{"compound": "Zn₃In₃Si₂TaO₁₄", "space_group": "P321, trigonal", "method": "PBE0", "computed energy gap [eV]": 4.36}
{"compound": "BiCrCl6", "space_group": "C2", "system": "spins up-up-down", "method": "HISS", "computed energy gap [eV]": 3.92}
{"compound": "tetragonal AgGaS₂", "system": "+3% uniaxial strain along [100], other dimensions held", "method": "HSE06", "computed energy gap [eV]": 2.20, "observed": "unstrained AgGaS2 (I-42d): band gap 2.73 eV (direct)"}
{"compound": "V₂Mn₃CoGe₂", "space_group": "R3m, rhombohedral", "system": "on the lattice of V2Mn3CoSn2", "method": "PBEsol", "computed energy gap [eV]": 0.00}
{"compound": "Ca₃GeO", "space_group": "Imma, orthorhombic", "method": "HSE06", "computed energy gap [eV]": 0.62, "observed": "optical gap 0.8 eV (from a Tauc plot for a direct gap, at room temperature, by diffuse reflectance, on a pressed powder)"}
{"compound": "Cu₃PSSe₃", "space_group": "Cm, monoclinic", "method": "HSE06", "computed energy gap [eV]": 1.52}
{"compound": "CuAgGeS₃", "space_group": "Cm, monoclinic", "system": "-2.25% biaxial strain in the (001) plane", "method": "HSE06", "computed energy gap [eV]": 0.79}
{"compound": "BaPt₂P", "space_group": "I4₁/amd, tetragonal", "system": "+3% biaxial strain in the (110) plane", "method": "HSE06", "computed energy gap [eV]": 0.00}
{"compound": "AlNb₄Mo₅", "space_group": "P4/mmm, tetragonal", "method": "r2SCAN+rVV10", "computed energy gap [eV]": 0.00}
{"compound": "Ba₃S", "space_group": "Cmme, orthorhombic", "method": "HSEsol+SOC", "computed energy gap [eV]": 0.00}
{"compound": "CaNi₄Sb₂", "space_group": "R3̄m, rhombohedral", "method": "HISS", "computed energy gap [eV]": 0.00}
{"compound": "CsSbTe₂", "space_group": "R3m, rhombohedral", "system": "+3.6% shear strain between [0001] and [11-20]", "method": "DD-RSH-CAM", "computed energy gap [eV]": 1.05}
{"compound": "Cu₂CdZrTe₄", "space_group": "Aem2, orthorhombic", "method": "r2SCAN", "computed energy gap [eV]": 0.00}
{"compound": "C8H20AsLiO4", "space_group": "C2/c", "system": "at 9 GPa", "method": "GW (G0W0@r2SCAN)", "computed energy gap [eV]": 1.67}
{"compound": "Pb3MgS4", "space_group": "Pmm2", "method": "HSE06", "computed energy gap [eV]": 1.02}
{"compound": "Zn2GaAl", "space_group": "C2/m", "system": "+2.4% biaxial strain in the (001) plane, other dimensions held", "method": "PBEsol", "computed energy gap [eV]": 0.00}
{"compound": "RbKC2O2", "space_group": "Cmcm", "system": "+3% uniaxial strain along [010], other dimensions held", "method": "DD-r2SCANH", "computed energy gap [eV]": 5.08}
{"compound": "kesterite Cu₂ZnGeS₄", "method": "TASK", "computed energy gap [eV]": 1.30, "observed": "band gap 2.25 eV (single crystal, spectroscopic ellipsometry at room temperature)"}
{"compound": "A-type Y₂O₃", "system": "-3% uniaxial strain along [11-20], other dimensions held", "method": "HSE06", "computed energy gap [eV]": 5.88, "observed": "unstrained Y2O3 (Ia-3): band gap 5.6 eV (approximate)"}
{"compound": "ZrTiSi4", "space_group": "P-1", "method": "HSE06", "computed energy gap [eV]": 0.00}
{"compound": "CO₂", "space_group": "R3̄c, rhombohedral", "system": "at 1 GPa", "method": "DSH", "computed energy gap [eV]": 12.06}
{"compound": "Be₃PbS₄", "space_group": "P4̄3m, cubic", "method": "WC", "computed energy gap [eV]": 0.73}
{"compound": "Ca₃Mg₂Li₂P₄", "space_group": "P3̄m1, trigonal", "method": "evGW0@r2SCAN", "computed energy gap [eV]": 2.53}
{"compound": "W₃Mo₄", "space_group": "Fmm2, orthorhombic", "system": "at 6 GPa", "method": "SCAN", "computed energy gap [eV]": 0.00}
{"compound": "Be₂Cd₃SSe₄", "space_group": "I4̄m2, tetragonal", "system": "-3% biaxial strain in the (001) plane", "method": "evGW0@r2SCAN", "computed energy gap [eV]": 2.00}
{"compound": "IrCu₅Al", "space_group": "R3m, rhombohedral", "method": "HSE06", "computed energy gap [eV]": 0.00}
{"compound": "VNiSi", "space_group": "Pnma, orthorhombic", "system": "-2.4% uniaxial strain along [001]", "method": "PBEsol", "computed energy gap [eV]": 0.00}
{"compound": "TaW₂C", "space_group": "Cmmm, orthorhombic", "method": "vdW-DF-C09", "computed energy gap [eV]": 0.00}
{"compound": "Cr3Si-type Nb₃Si", "system": "+2.4% uniaxial strain along [001]", "method": "MN15-L", "computed energy gap [eV]": 0.00, "observed": "unstrained Nb3Si (Pm-3n): band gap 0 eV (a metal, no gap)"}
{"compound": "C₃H₄I₂O₂", "space_group": "P2₁/c, monoclinic", "system": "at 1.5 GPa", "method": "DD-RSH-CAM", "computed energy gap [eV]": 5.14}
{"compound": "Zr₂TiPtS₈", "space_group": "P2/m, monoclinic", "system": "+3.6% uniaxial strain along [010], other dimensions held", "method": "rev-vdW-DF2", "computed energy gap [eV]": 0.16}
{"compound": "C₁₀H₂I₂O₂S₂", "space_group": "P2₁/c, monoclinic", "system": "at 6 GPa", "method": "HSE12", "computed energy gap [eV]": 0.92}